First-principles data

At the hybrid DFT (HSE06) level, stannic selenide (SnSe2) in I4/mmm, #139 shows a theoretical band gap E_g of 0.0 eV. Experimentally, SnSe2 (1T layered hexagonal (trigonal), P-3m1) has a band gap of 1.0 eV (optical absorption).
At the hybrid DFT (HSE06) level, Zr5TiSn2 in I4/mmm shows a volume per atom of 21 Å³/atom.
At the DFT (PBEsol) level, Mg2LiNTe in P4/mmm, #123 (remark: without LO-TO splitting) shows a highest Γ-point phonon frequency of 510 1/cm.
At the DFT (PBEsol) level, Ga2CuAuO4 in P-6m2, #187 (under an applied pressure of 4 GPa) (remark: without LO-TO splitting) shows a highest Γ-point phonon frequency of 748 1/cm.
At the HISS level, BiTlAlAsTe4 in P2/m, #10 (remark: doubtful: the cell and its end members may not have kept one structure) shows a ΔH_mix relative to Tl2BiAsTe4 (P2/m) and Al2BiAsTe4 (P2/m) of 71.76 meV per atom.
According to LDA (VWN), Zn2HgCdS4 in Cm, #8 has a theoretical band gap E_g of 0.7 eV.
At the DFT (PBEsol) level, MgMoBr6 in R-3 shows an electronic DOS in a window of about ±0.2 eV centered on the Fermi energy of 0.471 states/eV per atom, a spin polarisation near the Fermi level of 100 %, an arithmetic mean of the Voigt and Reuss shear moduli of 17.82 GPa, a Hill-averaged Young's modulus of 44.11 GPa, an elastic modulus C11 of 47.30 GPa and an elastic modulus C12 of 12.90 GPa.
At the DFT (PBEsol) level, SnPb3SeTe3 in P4/mmm, #123 shows an elastic modulus C44 of 15.48 GPa, a Poisson's ratio from the Hill-averaged bulk and shear moduli of 0.246, a polycrystalline longitudinal sound velocity of 3.275 km/s, a shear sound speed (polycrystalline) of 1.900 km/s and a θ_D^el of 198.4 K.